Simulation summary

Task: estimate the HSE06 result for ZnGaSiN3 in Cc.
Answer: calculated direct gap E_g,dir 4.498 eV and median of the optical transition energies 10.12 eV

Task: estimate the rev-vdW-DF2 result for ZrMo2O8 in P-3m1 (-1% uniaxial strain along [11-20]) (remark: doubtful).
Answer: harmonic mean of the directional hole effective masses 2.915 m_e

Q: What does r²SCAN+D3(BJ) give for W2ReS3Se3 in Cm?
A: The formation energy per atom is -0.6 eV atom⁻¹.

Q: What does rVV10 give for C2H6Cd in P21/c (at 2 GPa)?
A: The calculated direct gap E_g,dir is 3.685 eV.

Q: What does HSE06 give for NbFePd4 in Cmmm?
A: The magnetization M is 0.0 μB per atom.

Q: What does r²SCAN give for ZnMg2S2Se in C2?
A: The electron band mass is 0.38 m_e.

Task: estimate the PBEsol result for MoMn3Pd12 in P4/mmm.
Answer: atomic volume 14 A^3/atom

Q: What does r²SCAN give for CsZnP in P-6m2 (-2.4% uniaxial strain along [1-100]) (remark: doubtful)?
A: The electron band mass is 0.58 m_e.

In experiments on unstrained CuGaS2 (I-42d), the band gap is 2.43 eV.
Q: What does PBE0 give for chalcopyrite CuGaS2 (+1.5% uniaxial strain along [100])?
A: The calculated direct gap E_g,dir is 2.819 eV.

Task: estimate the PET-OMat-S (machine-learned potential) result for AgHg2GaTe4 in I-42m.
Answer: isotropic shear modulus μ (Hill approximation) 14.74 GPa, aggregate Young's modulus Y (VRH) 38.83 GPa, elastic stiffness c11 48.28 GPa, elastic stiffness c12 29.91 GPa, elastic stiffness c13 29.44 GPa and elastic stiffness c33 44.78 GPa

Q: What does LDA give for As5P3 in P1 (P1 order with 58% unlike pairs) (remark: doubtful: it includes the strain energy of another functional's geometry)?
A: The configurational energy relative to the ordered P1 structure containing 75% unlike pairs is -8.834 meV per atom.

Q: What does r²SCAN give for CoPtNi4 in C2/m?
A: The DOS within ~0.2 eV of E_F is 0.898 states/eV per atom, the degree of spin polarisation around E_F is -68.80 % and the maximum local spin moment is 2.011 μ_B.

Q: What does PBEsol give for Li2CuSbS4 in Pc (+2% biaxial strain in the (001) plane, other dimensions held)?
A: The calculated direct gap E_g,dir is 0.863 eV.

Task: estimate the PET-OMat-S (machine-learned potential) result for YPd2Ge2 in P4/nmm.
Answer: isotropic shear modulus μ (Hill approximation) 26.35 GPa, aggregate Young's modulus Y (VRH) 73.21 GPa, elastic stiffness c11 131.7 GPa, elastic stiffness c12 89.10 GPa, elastic stiffness c13 102.1 GPa and elastic stiffness c33 147.5 GPa

Task: estimate the OFR2 result for HfNbCoGe2 in C2/m.
Answer: DOS within ~0.2 eV of E_F 0.512 states/eV per atom

In experiments on EuC2 (I4/mmm), the saturation moment per atom is 2.333 μB (magnetization).
Q: What does HSE12s give for EuC2 in C2/c?
A: The magnetization M is 2.3 μB per atom.

Task: estimate the LDA result for KSrAs in P4/nmm (on the lattice of KSrSb) (remark: doubtful).
Answer: harmonic mean of the directional hole effective masses 0.961 m_e

Task: estimate the vdW-DF3-opt1 result for CsInZnSe2 in Cmme (remark: doubtful: it includes the strain energy of another functional's geometry).
Answer: formation energy per atom -0.6 eV atom⁻¹

Task: estimate the r²SCAN+D3(BJ) result for TiZr3S4Se4 in P3m1.
Answer: elastic stiffness c44 5.56 GPa and Poisson's ratio from the Hill-averaged bulk and shear moduli 0.292

Q: What does r²SCAN give for MnTcF6 in Fm-3m (spins alternating (111) planes) (remark: doubtful: a missing or small moment may come from starting with too little spin, or none)?
A: The DOS within ~0.4 eV of E_F is 1.035 states/eV per atom and the total energy relative to the ferromagnetically initialized calculation is 2057 meV per Mn atom.

Task: estimate the HSE06 result for CsBiCl6 in R-3m.
Answer: formation energy per atom -1.0 eV atom⁻¹

Q: What does r²SCAN give for TiRhCu2 in I4/mmm (-1.5% uniaxial strain along [100])?
A: The DOS within ~0.2 eV of E_F is 0.399 states/eV per atom, the mean Fermi speed is 3.939 10⁵ m/s, the E_strain is 1.059 meV per atom and the applied uniaxial stress (σ > 0 for tension) is -1.673 GPa.

Task: estimate the PBEsol result for Sc2Al in P63/mmc.
Answer: DOS within ~0.2 eV of E_F 1.308 states/eV per atom

Q: What does OFR2 give for ZrV2S4 in Cm?
A: The magnetization M is 0.0 μB per atom.

Task: estimate the HSE06+D3 result for rhombohedral Bi2Te3 in R-3m (+1.6% uniaxial strain along [0001]).
Answer: mean lateral strain ε_lat -0.294 %

Task: estimate the DSH result for rhombohedral S in R-3 (at 8 GPa).
Answer: calculated direct gap E_g,dir 2.728 eV

Q: What does PET-MAD-S 1.6 (machine-learned potential) give for ordered SrPd2As1.5Sb0.5 in P-4m2?
A: The atomic volume is 21 A^3/atom.

Task: estimate the HSE06 result for Ti4MoWSe2Te10 in Cm (-2% uniaxial strain along [010]).
Answer: DOS within ~0.4 eV of E_F 0.488 states/eV per atom

Q: What does SCAN give for Ru5Pt2Si2Ge2 in P3m1 (at 10 GPa)?
A: The calculated band gap E_g is 0.0 eV.

Q: What does PET-MAD-S 1.6+D3(BJ) (machine-learned potential) give for PS3F in Pc (+2.4% biaxial strain in the (100) plane)?
A: The atomic volume is 24 A^3/atom.

Q: What does PBEsol give for Sr2ZrPbO6 in I4/m?
A: The electron band mass is 0.39 m_e.

Q: What does r²SCAN give for CrCo4Ga3 in P4/mmm (at 12 GPa)?
A: The DOS within ~0.2 eV of E_F is 0.407 states/eV per atom, the degree of spin polarisation around E_F is 55.95 %, the maximum local spin moment is 1.719 μ_B and the orbital moment of the most magnetic element is -0.002 μ_B.